Calculated properties

## face-centered cubic Pb
DFT-PBEsol results
Drude plasma energy (mean over directions): 9.492 eV
resistivity times mean free path, ρλ (mean over directions): 7.947 10⁻¹⁶ Ω m²
expt.: plasma energy 7.36 eV (from a Drude fit to permittivity)

## cubic AlIn3 (Pm-3m)
DFT-PBEsol results
Drude plasma energy (mean over directions): 11.06 eV
resistivity times mean free path, ρλ (mean over directions): 6.296 10⁻¹⁶ Ω m²

## cubic LiAg3 (Pm-3m)
DFT-PBEsol results
Drude plasma energy (mean over directions): 7.852 eV
resistivity times mean free path, ρλ (mean over directions): 9.480 10⁻¹⁶ Ω m²

## Pd (Fm-3m)
DFT-PBE results
Drude plasma energy (mean over directions): 7.038 eV
resistivity times mean free path, ρλ (mean over directions): 4.316 10⁻¹⁶ Ω m²
expt.: plasma energy 6.5 eV (crystalline, Drude range up to 0.16 eV, damping 0.16 eV, optical)

## L12 NiPd3
DFT-PBEsol results
Drude plasma energy (mean over directions): 7.014 eV
resistivity times mean free path, ρλ (mean over directions): 4.420 10⁻¹⁶ Ω m²
energy of mixing from Ni and Pd in the Fm-3m structure: 29.06 meV/atom
Poisson's ratio (Hill average): 0.348
longitudinal speed of sound in a polycrystal: 5.069 km/s
transverse speed of sound in a polycrystal: 2.446 km/s

## TcNi3 (Pm-3m)
DFT-PBEsol results
Drude plasma energy (mean over directions): 5.321 eV
resistivity times mean free path, ρλ (mean over directions): 5.015 10⁻¹⁶ Ω m²
energy of mixing from Tc and Ni in the Fm-3m structure: 117.8 meV/atom
Poisson's ratio (Hill average): 0.331
longitudinal speed of sound in a polycrystal: 5.953 km/s
transverse speed of sound in a polycrystal: 2.990 km/s

## L10 PdAu
DFT-PBEsol results
Drude plasma energy (mean over directions): 6.557 eV
Drude plasma energy (in the basal plane): 6.750 eV
Drude plasma energy (along c): 6.154 eV
resistivity times mean free path, ρλ (mean over directions): 9.134 10⁻¹⁶ Ω m²
resistivity times mean free path, ρλ (in the basal plane): 8.191 10⁻¹⁶ Ω m²
resistivity times mean free path, ρλ (along c): 11.87 10⁻¹⁶ Ω m²

## tetragonal LiAg (P4/mmm)
DFT (LDA) results
Drude plasma energy (mean over directions): 7.986 eV
Drude plasma energy (in the basal plane): 8.003 eV
Drude plasma energy (along c): 7.953 eV
resistivity times mean free path, ρλ (mean over directions): 8.876 10⁻¹⁶ Ω m²
resistivity times mean free path, ρλ (in the basal plane): 8.865 10⁻¹⁶ Ω m²
resistivity times mean free path, ρλ (along c): 8.899 10⁻¹⁶ Ω m²

## RuIr (P4/mmm)
WC results
Drude plasma energy (mean over directions): 9.739 eV
Drude plasma energy (in the basal plane): 9.782 eV
Drude plasma energy (along c): 9.654 eV
resistivity times mean free path, ρλ (mean over directions): 3.976 10⁻¹⁶ Ω m²
resistivity times mean free path, ρλ (in the basal plane): 3.926 10⁻¹⁶ Ω m²
resistivity times mean free path, ρλ (along c): 4.078 10⁻¹⁶ Ω m²

## L12 Ni3Pd
DFT-PBEsol results
Drude plasma energy (mean over directions): 6.999 eV
resistivity times mean free path, ρλ (mean over directions): 4.300 10⁻¹⁶ Ω m²
energy of mixing from Ni and Pd in the Fm-3m structure: 31.93 meV/atom
Poisson's ratio (Hill average): 0.307
longitudinal speed of sound in a polycrystal: 5.820 km/s
transverse speed of sound in a polycrystal: 3.068 km/s

## fcc Ag
DFT (LDA) results
Drude plasma energy (mean over directions): 9.462 eV
resistivity times mean free path, ρλ (mean over directions): 8.164 10⁻¹⁶ Ω m²
expt.: plasma energy 9.01 eV

## RuSi (R-3m)
DFT-PBEsol results
remark: doubtful
Drude plasma energy (mean over directions): 5.789 eV
Drude plasma energy (in the basal plane): 5.797 eV
Drude plasma energy (along c): 5.772 eV

## cubic Pt (Fm-3m)
DFT-PBE results
Drude plasma energy (mean over directions): 8.485 eV
resistivity times mean free path, ρλ (mean over directions): 3.590 10⁻¹⁶ Ω m²
expt.: plasma energy 5.1 eV

## Fe3Ag (Pm-3m)
DFT-PBEsol results
Drude plasma energy (mean over directions): 6.044 eV
resistivity times mean free path, ρλ (mean over directions): 6.946 10⁻¹⁶ Ω m²
Poisson's ratio (Hill average): 0.345
longitudinal speed of sound in a polycrystal: 5.371 km/s
transverse speed of sound in a polycrystal: 2.610 km/s
elastic Debye temperature: 375.4 K

## L10 CuNi (P4/mmm)
DFT-PBE results
Drude plasma energy (mean over directions): 5.648 eV
Drude plasma energy (in the basal plane): 5.901 eV
Drude plasma energy (along c): 5.105 eV
resistivity times mean free path, ρλ (mean over directions): 6.813 10⁻¹⁶ Ω m²
resistivity times mean free path, ρλ (in the basal plane): 6.042 10⁻¹⁶ Ω m²
resistivity times mean free path, ρλ (along c): 9.148 10⁻¹⁶ Ω m²

## cubic Cu3Ni (Pm-3m)
DFT-PBE results
Drude plasma energy (mean over directions): 5.949 eV
resistivity times mean free path, ρλ (mean over directions): 8.028 10⁻¹⁶ Ω m²
energy of mixing from Ni and Cu in the Fm-3m structure: 12.04 meV/atom

## tetragonal AlPb (P4/mmm)
DFT-PBE results
Drude plasma energy (mean over directions): 9.828 eV
Drude plasma energy (in the basal plane): 10.01 eV
Drude plasma energy (along c): 9.445 eV
resistivity times mean free path, ρλ (mean over directions): 7.349 10⁻¹⁶ Ω m²
resistivity times mean free path, ρλ (in the basal plane): 7.051 10⁻¹⁶ Ω m²
resistivity times mean free path, ρλ (along c): 8.029 10⁻¹⁶ Ω m²

## B2 AlCo (Pm-3m)
PBE+rVV10L results
Drude plasma energy (mean over directions): 4.019 eV
resistivity times mean free path, ρλ (mean over directions): 17.01 10⁻¹⁶ Ω m²

## B2 MgAu (Pm-3m)
DFT-PBEsol results
Drude plasma energy (mean over directions): 8.855 eV
resistivity times mean free path, ρλ (mean over directions): 8.674 10⁻¹⁶ Ω m²
Poisson's ratio (Hill average): 0.342
longitudinal speed of sound in a polycrystal: 3.601 km/s
transverse speed of sound in a polycrystal: 1.764 km/s
elastic Debye temperature: 228.2 K

## L10 CuPd
DFT-PBEsol results
Drude plasma energy (mean over directions): 5.942 eV
Drude plasma energy (in the basal plane): 5.968 eV
Drude plasma energy (along c): 5.890 eV
resistivity times mean free path, ρλ (mean over directions): 8.739 10⁻¹⁶ Ω m²
resistivity times mean free path, ρλ (in the basal plane): 8.642 10⁻¹⁶ Ω m²
resistivity times mean free path, ρλ (along c): 8.939 10⁻¹⁶ Ω m²

## cubic Fe3Cu (Pm-3m)
DFT-PBEsol results
Drude plasma energy (mean over directions): 5.531 eV
resistivity times mean free path, ρλ (mean over directions): 6.296 10⁻¹⁶ Ω m²
Poisson's ratio (Hill average): 0.291
longitudinal speed of sound in a polycrystal: 5.679 km/s
transverse speed of sound in a polycrystal: 3.085 km/s
elastic Debye temperature: 462.6 K